{"compound": "HfZrNi4Cu6", "space_group": "Immm", "method": "PET-OMat-S (machine-learned potential)", "V/N [Å3/atom]": 13.3}
{"compound": "Ti₂TaMo₃", "space_group": "P4mm", "method": "PBEsol", "calculated VBM–CBM gap [eV]": 0.00}
{"compound": "Mn₂SnO₄", "space_group": "Cmmm", "method": "PBEsol", "V/N [Å3/atom]": 12.4}
{"compound": "Cu₂SiS₃", "space_group": "Imm2", "method": "MS0", "remark": "doubtful", "hole effective mass (harmonic mean over directions) [m_e]": 1.258}
{"compound": "KN₃", "space_group": "R3̄m", "method": "PET-OMat-S+D3(BJ) (machine-learned potential)", "lowest q = 0 optical phonon frequency ν_opt (minus sign if imaginary) [cm^-1]": 130.6}
{"compound": "MgHg₂Se₃", "space_group": "P6₃mc", "method": "PET-MAD-S 1.6 (machine-learned potential)", "G_VRH [GPa]": 15.44, "aggregate Young's modulus Y (VRH) [GPa]": 41.72, "stiffness matrix element C11 [GPa]": 68.04, "stiffness matrix element C12 [GPa]": 39.55, "stiffness matrix element C13 [GPa]": 32.15, "stiffness matrix element C33 [GPa]": 77.80}
{"compound": "K₂Li₂ThO₄", "space_group": "C2/m", "system": "biaxial ε∥ = -0.75%, (001) plane", "method": "PET-MAD-S 1.6 (machine-learned potential)", "strain energy per atom [meV per atom]": 0.557, "average of the two in-plane principal stresses (tension taken as positive) [GPa]": -0.785}
{"compound": "Cd₄HgS₃Te₂", "space_group": "R3m", "method": "rev-vdW-DF2", "remark": "doubtful: it includes the strain energy of another functional's geometry", "heat of formation [eV per atom]": -0.42}
{"compound": "Ba₂ZnO₃", "space_group": "Immm", "method": "PBEsol", "remark": "without LO-TO splitting", "maximum zone-center phonon frequency (no LO-TO splitting) [cm^-1]": 452}
{"compound": "macedonite (PbTiO₃)", "system": "uniaxially strained by +1.5% along [110]", "method": "r2SCAN", "V/N [Å3/atom]": 12.9, "measured": "unstrained PbTiO3 (P4mm): volume = 12.67 Å³/atom (158 K, diffraction)"}
{"compound": "D03 Mg₃Y", "method": "MS-B86bl", "V/N [Å3/atom]": 25.0}
{"compound": "Cd₅SeTe₄", "space_group": "R3m", "method": "PBEsol", "lowest q = 0 optical phonon frequency ν_opt (minus sign if imaginary) [cm^-1]": 20.92, "isotropic average of the lattice thermal conductivity tensor at 300 K [W m-1 K-1]": 4.399, "κL (⊥ c, 300 K) [W m-1 K-1]": 4.445, "κl,avg (300 K, no isotope scattering) [W m-1 K-1]": 4.464}
{"compound": "BaSrPdGa", "space_group": "R3m", "system": "at 6 gigapascals", "method": "r2SCAN", "remark": "without LO-TO splitting", "maximum zone-center phonon frequency (no LO-TO splitting) [cm^-1]": 162}
{"compound": "MoBiAs", "space_group": "C2/m", "method": "r2SCAN+SOC", "V/N [Å3/atom]": 23.5}
{"compound": "Mg₂ZnO₃", "space_group": "I4/mmm", "system": "uniaxially strained by +0.8% along [001]", "method": "TM", "strain energy per atom [meV per atom]": 0.388, "σ (uniaxial, tension positive) [GPa]": 1.832}
{"compound": "B₇NP₆", "space_group": "I4̄m2", "method": "HSE06", "calculated direct band gap [eV]": 1.280}
{"compound": "SiGe", "space_group": "Imm2", "method": "GFN1-xTB (tight binding)", "V/N [Å3/atom]": 24.3}
{"compound": "Rb₂HfBr₄I₂", "space_group": "C2/m", "method": "PBEsol", "bulk modulus B [GPa]": 10}
{"compound": "HfZr₂RuN₄", "space_group": "I4/mmm", "method": "r2SCAN", "density of states N(E) averaged over approximately EF ± 0.2 eV [states/eV per atom]": 0.382}
{"compound": "SnSiGe₂", "space_group": "P3m1", "system": "at 4.5 gigapascals", "method": "PBEsol+SOC", "V/N [Å3/atom]": 23.5}
{"compound": "TlAlPAs", "space_group": "Cm", "method": "HSE06", "⟨dNN⟩ (Tl site, 4-fold coordination) [Å]": 2.632}
{"compound": "Zr₃NbGa₂C₂", "space_group": "P3m1", "method": "revTPSS", "density of states N(E) averaged over approximately EF ± 0.2 eV [states/eV per atom]": 0.365}
{"compound": "MgTiRuIr", "space_group": "F4̄3m", "method": "r2SCAN", "stiffness matrix element C44 [GPa]": 91.65, "Poisson's ratio (Hill)": 0.300, "vL (polycrystal) [km/s]": 5.562, "isotropic aggregate VS [km/s]": 2.973, "Debye temperature from elastic constants [K]": 405.0}
{"compound": "Ti₆Nb₃NiPd₂", "space_group": "Cmmm", "method": "OFR2", "V/N [Å3/atom]": 15.8}
{"compound": "γ-InSe", "space_group": "R3m", "system": "at 1.5 GPa", "method": "GW (G₀W₀@PBEsol)", "calculated VBM–CBM gap [eV]": 1.03, "measured": "InSe (rhombohedral, R3m) at ambient pressure: band gap = 1.32 eV (indirect)"}
{"compound": "Nb3W2Mo", "space_group": "P2/m", "method": "HISS", "calculated VBM–CBM gap [eV]": 0.00}
{"compound": "Sr₂Na₂AsPO₈", "space_group": "Amm2", "method": "r2SCAN", "V/N [Å3/atom]": 14.6}
{"compound": "KGaH₂", "space_group": "Cmcm", "method": "rSCAN", "V/N [Å3/atom]": 18.0}
{"compound": "ScInAl₂N₄", "space_group": "P2/m", "system": "biaxial ε∥ = +1%, (001) plane", "method": "r2SCAN", "cell parameter a [Å]": 5.311, "cell parameter along the b axis [Å]": 3.092, "unit-cell parameter c [Å]": 5.322, "density [g cm⁻³]": 5.434, "mean NN distance [Å]": 2.124, "shortest In–X distance (X in the first shell) [Å]": 2.261}
{"compound": "Cs2NaRhCl6", "space_group": "Fm-3m", "method": "PBEsol0", "calculated VBM–CBM gap [eV]": 3.83}
{"compound": "ScAgAu", "space_group": "I4mm", "method": "BEEF-vdW", "remark": "without LO-TO splitting", "maximum zone-center phonon frequency (no LO-TO splitting) [cm^-1]": 201}
{"compound": "LiCu₂PSe₄", "space_group": "I4̄2m", "method": "PBEsol", "lowest q = 0 optical phonon frequency ν_opt (minus sign if imaginary) [cm^-1]": 37.72}